Simulation summary

SrCaMo2O8 (P-1) (2 + 2 superlattice) was studied in DD-r²SCANH, where its calculated band gap equals 6.2 eV.
PdB (Pnma, No. 62) was studied in HSE06, where its calculated band gap equals 0.0 eV.
Ta₂Si (I4/mcm, No. 140) was studied in HSE06, where its density of states within about 0.4 eV of the Fermi level equals 0.414 states/eV per atom.
As measured, MgWO4 (P2/c) has a band gap of 4.95 eV (77 K, excitation threshold of thermally stimulated luminescence). wolframite-type MgWO4 (P2/c) was studied in HSE06, where its calculated band gap equals 5.0 eV.
Mg4RhNiAuAg (R-3m) (2 + 2 superlattice) was studied in r2SCAN, where its density of states within about 0.4 eV of the Fermi level equals 0.412 states/eV per atom.
Within r2SCAN, Ti₂Ni₂SiGe (P2₁/m, No. 11) (2 + 2 superlattice) is found to have a density of states within about 0.4 eV of the Fermi level of 0.483 states/eV per atom.
Within LDA, a nanosheet of CaTlSCl (two layers, parallel, Tl over Cl) (remark: doubtful) is found to have an ionization potential of 7.2 eV.
WB₂ (R-3m, No. 166) was studied in SevenNet-l3i5 (machine-learned potential), where its formation energy equals -0.4 eV per atom.
BaPdAgSb₂ (P4/nmm, No. 129) was studied in PET-MAD-S 1.6 (machine-learned potential), where its shear modulus (Hill average) equals 26.49 GPa, its Young's modulus (Hill average) equals 69.84 GPa, its elastic constant C11 equals 101.8 GPa, its elastic constant C12 equals 36.95 GPa, its elastic constant C13 equals 52.53 GPa and its elastic constant C33 equals 88.97 GPa.
Co₂PtPdCuSi (Pmm2, No. 25) (1 + 1 superlattice) was studied in PBEsol, where its density of states within about 0.4 eV of the Fermi level equals 0.968 states/eV per atom, its spin polarisation near the Fermi level equals -63.86 % and its largest spin moment on one atom equals 1.287 μB.
PbSe₂ (I4/mcm, No. 140) was studied in r2SCAN, where its volume equals 27 Å³ per atom.
In the lab, GdInO3 (P63cm) shows a volume of 14.27 Å³/atom (273 K, diffraction). GdInO₃ (P3m1, No. 156) (1 + 1 superlattice) was studied in r2SCAN, where its volume equals 13 Å³ per atom.
GeInBiSe (P3m1, No. 156) was studied in LDA (remark: doubtful: the gap is so narrow that the bands may be inverted), where its mean electron effective mass equals 0.18 electron masses.
Within PBEsol, Sr₂MnZnO₂Se₂ (P3m1, No. 156) is found to have a net magnetic moment of 0.6 μB per atom.
Within optPBE-vdW, ScTiGe (P4/nmm, No. 129) (remark: doubtful: it includes the strain energy of another functional's geometry) is found to have a formation energy of -0.7 eV per atom.
Within HSE06, Sc₃ZnN (Pm-3m, No. 221) is found to have a density of states within about 0.4 eV of the Fermi level of 0.354 states/eV per atom.
Experimentally, Gd2O3 (Ia-3) has a density of 7.6 g/cm³ (X-ray density). hexagonal Gd₂O₃ was studied in PBEsol, where its lattice constant a equals 3.705 Å, its lattice constant c equals 5.834 Å, its density equals 8.677 g/cm³, its mean distance to the nearest neighbour equals 2.299 Å and its mean distance from Gd to its 7 nearest neighbours equals 2.393 Å.
CsScTe₂ (R-3m, No. 166) was studied in PET-OMat-S+D3(BJ) (machine-learned potential), where its shear modulus (Hill average) equals 19.19 GPa, its Young's modulus (Hill average) equals 48.00 GPa, its elastic constant C11 equals 54.76 GPa, its elastic constant C12 equals 15.12 GPa, its elastic constant C13 equals 21.34 GPa and its elastic constant C33 equals 66.03 GPa.
Within SCAN+rVV10, Zr₆FeSe₂ (P-62m, No. 189) is found to have a formation energy of -0.7 eV per atom.
Sc4Mn4Si3Ge (Pm) was studied in r2SCAN, where its net magnetic moment equals 1.1 μB per atom.
OsN2 (Pnnm) was studied in PBEsol, where its formation energy equals 0.3 eV per atom.
wurtzite-derived Mg2SbN3 (Cmc21) was studied in HSE06, where its calculated band gap equals 2.8 eV.
Ba₂Au₂GaSn (Pmc2₁, No. 26) (1 + 1 superlattice) was studied in HSE06, where its formation energy equals -0.6 eV per atom.
When InP (F-43m) is measured, the hole mass is 0.56 m_e (300 K). Within r2SCAN, InP (P4₂/mnm, No. 136) is found to have a hole mass (harmonic mean over directions) of 0.241 m_e.
NbIrCo₂ (Ama2, No. 40) was studied in PBEsol, where its formation energy equals -0.3 eV per atom.
Within r2SCAN, Zn₄TeSSe₂ (P222₁, No. 17) (2 + 2 superlattice) is found to have a calculated band gap of 1.7 eV.
Sr₂Y₂Cu₂SeSTe₄ (Amm2, No. 38) was studied in MACE-MPA-0 (machine-learned potential), where its volume equals 27 Å³ per atom.
CrMoP₂ (P-6m2, No. 187) (2 + 2 superlattice) was studied in PBEsol, where its density of states within about 0.4 eV of the Fermi level equals 0.542 states/eV per atom.
tausonite (SrTiO₃) was studied in HSE06+BSE, where its median energy of the optical transitions equals 5.830 eV.
Within r2SCAN, MgNbCo2 (Fm-3m) is found to have a net magnetic moment of 0.3 μB per atom.
As measured, GdTaO4 (C2/c) has a saturation moment per atom of 1.147 μB (powder, saturating magnetisation at 2 K and 9 T). Within PBEsol, GdTaO₄ (P2/c, No. 13) is found to have a net magnetic moment of 1.2 μB per atom.
Within OFR2, Hf₄WRu (P4/mmm, No. 123) (remark: doubtful: it includes the strain energy of another functional's geometry) is found to have a formation energy of -0.2 eV per atom.